First-principles data

Task: estimate the PET-OMat-S (machine-learned potential) result for trigonal RhCu3Al6 in P3m1, trigonal.
Answer: volume 15.1 A^3/atom

Q: What does SCAN give for VNi2Pb in P21/m?
A: The density of states within about 0.2 eV of the Fermi energy is 0.873 states/eV per atom.

Q: What does GGA-PBEsol give for monoclinic BaAg2IrF8 in P2/m, monoclinic (under biaxial strain of +4.5% in the (100) plane)?
A: The density of states within about 0.4 eV of the Fermi energy is 0.426 states/eV per atom, the near-EF spin polarization is -49.74 %, the largest on-site spin moment is 0.450 μ_B, the strain-induced change in total energy is 14.80 meV/atom and the mean in-plane stress σ∥ (positive = tensile) is 3.327 GPa.

Q: What does rVV10 give for monoclinic MnGeBr4 in C2/m, monoclinic (remark: doubtful)?
A: The direction-averaged hole mass mh (harmonic mean) is 0.953 m0.

Task: estimate the GGA-PBEsol result for Au6ZnGa in Cmmm (+2.25% shear strain between [010] and [100]).
Answer: calculated E_gap 0.00 eV

Q: What does GGA-PBEsol give for rhombohedral MgHf2C in R3m, rhombohedral?
A: The elastic stiffness constant C13 is 35.91 GPa, the elastic stiffness constant C33 is 178.4 GPa, the elastic stiffness constant C44 is 11.27 GPa and the Hill-averaged Poisson ratio is 0.352.

Task: estimate the r2SCAN+D3(BJ) result for cyclododecasulfur (sulfur) (under biaxial strain of +3% in the (001) plane) (remark: doubtful).
Answer: c 14.39 Å and (001) out-of-plane strain -1.009 %
In the lab, S (Pnnm) shows a = 4.725, b = 9.104, c = 14.532 Å (diffraction, on the paper's own axes).

Q: What does r²SCAN give for Pb4Sn3S6Se in Cm (-1% uniaxial strain along [010])?
A: The strain-induced change in total energy is 0.554 meV/atom and the σ_uniaxial (tensile > 0) is -0.633 GPa.